Calculations on NiAl₄ (space group I4/m, no. 87) with HSE12s yield a volume of 14 Å³/atom.
Calculations on Sn4S6SeTe (space group P3m1) (on the lattice of Zr4S6SeTe) with LAK yield a density of states within about 0.4 eV of the Fermi level of 0.135 states/eV per atom.
Calculations on Mo₃CrAl₂C₂ (space group P3m1, no. 156) (under +6.75% shear between [11̄00] and [112̄0]) with DFT-PBEsol yield a refractive index at 589 nm of 3.240, a refractive index at 193 nm of 2.006 and an extinction coefficient at 193 nm of 2.844.
With rev-vdW-DF2, we obtain for HfTaSe₄ (space group P3̄m1, no. 164) (+1.5% equibiaxial strain in (0001)) a density of states within about 0.2 eV of the Fermi level of 0.430 states/eV per atom, an energy relative to the unstrained cell of 4.375 meV/atom and a mean in-plane stress, positive in tension of 2.058 GPa.
With N12, we obtain for Ga5AlAs4Sb2 (space group P3m1) (+2.4% biaxial strain in the (0001) plane) a volume of 25 Å³/atom.
Calculations on C₄H₄O₂ (space group P2₁, no. 4) (at a pressure of 2 GPa) with rVV10 (remark: doubtful: two programs disagree under rVV10) yield a hole mass (harmonic mean over directions) of 2.938 m_e.
With MACE-MPA-0 (machine-learned potential), we obtain for LiAg₃ (space group Pm3̄m, no. 221) a volume of 17 Å³/atom.
With SevenNet-0 (machine-learned potential), we obtain for LaHfSbO₆ (space group P312, no. 149) (-1% equibiaxial strain in (112̄0)) a volume of 14 Å³/atom.
With mBEEF, we obtain for MgCd₂Sn₂S₅ (space group R3̄m, no. 166) a volume of 22 Å³/atom.
Calculations on MnMoAs2 (space group Pmn21) (spins up-up-down-down) with N12 yield a largest spin moment on one atom of 2.154 μB and an energy relative to the parallel start of 149.9 meV per Mn atom.
With DFT-r2SCAN, we obtain for BeSiP2 (space group Amm2) (remark: doubtful) a hole mass (harmonic mean over directions) of 0.487 m_e.
Calculations on TiMnIrPd (space group P4₂/mmc, no. 131) with PET-OMat-S (machine-learned potential) yield a formation energy of -0.5 eV/atom.
Calculations on Ag2MnTeO6 (space group R3) with LDA+U yield a largest spin moment on one atom of 3.088 μB.
With vdW-DF2, we obtain for Zr₂NiSi (space group Amm2, no. 38) (remark: doubtful: it includes the strain energy of another functional's geometry) an energy relative to the Pmma order of -63.46 meV/atom.
Calculations on Sr₂SnO₂S₂ (space group C2/m, no. 12) with DFT-PBEsol yield a shear modulus (Hill average) of 30.64 GPa, a Young's modulus (Hill average) of 79.42 GPa, a Poisson's ratio (Hill average) of 0.296, a longitudinal speed of sound in a polycrystal of 4.733 km/s and a transverse speed of sound in a polycrystal of 2.548 km/s.
Calculations on Ba2AuS2Br (space group R-3m) with DFT-PBEsol yield a formation energy of -1.6 eV/atom.
With DFT-PBEsol, we obtain for Mg₃Al₂O₆ (space group R3m, no. 160) a volume of 11 Å³/atom.
Calculations on Xe (space group P6₃/mmc, no. 194) with HSE06+D3 (remark: without LO-TO splitting) yield a highest zone-center phonon of 32 cm-1.
With MACE-MPA-0 (machine-learned potential), we obtain for Cu₂ZnSi₂ (space group C2/m, no. 12) (+1% equibiaxial strain in (001)) an energy relative to the unstrained cell of 1.169 meV/atom and a mean in-plane stress, positive in tension of 1.233 GPa.
Calculations on Pt3Ni2CuAl6 (space group Cmmm) (-0.75% biaxial strain in the (001) plane) with AM05 yield a density of states within about 0.4 eV of the Fermi level of 0.357 states/eV per atom.
Calculations on ZrSeS (space group P3̄m1, no. 164) with B3PW91 yield a theoretical smallest direct gap of 1.840 eV.
Experimentally, C6H16O4P2 (P-1) has a = 5.109, b = 6.242, c = 8.88 Å (single crystal, 294.2 K, single-crystal X-ray diffraction, on the paper's own axes). Calculations on C₆H₁₆O₄P₂ (space group P1̄, no. 2) (at a pressure of 2 GPa) with HSE06+D3 yield a lattice constant a of 4.695 Å, a lattice constant b of 6.172 Å, a lattice constant c of 8.342 Å, a density of 1.603 g/cm³, a mean distance to the nearest neighbour of 1.116 Å and a shortest distance from C to its first shell of neighbours of 1.091 Å.
Calculations on Mg₄RhPd₂Ag (space group R3̄m, no. 166) with DFT-r2SCAN yield a formation energy of -0.5 eV/atom.
Calculations on LiNiI₄ (space group P2/m, no. 10) with DFT (LDA) (remark: doubtful: it includes the strain energy of another functional's geometry) yield a formation energy of -0.8 eV/atom.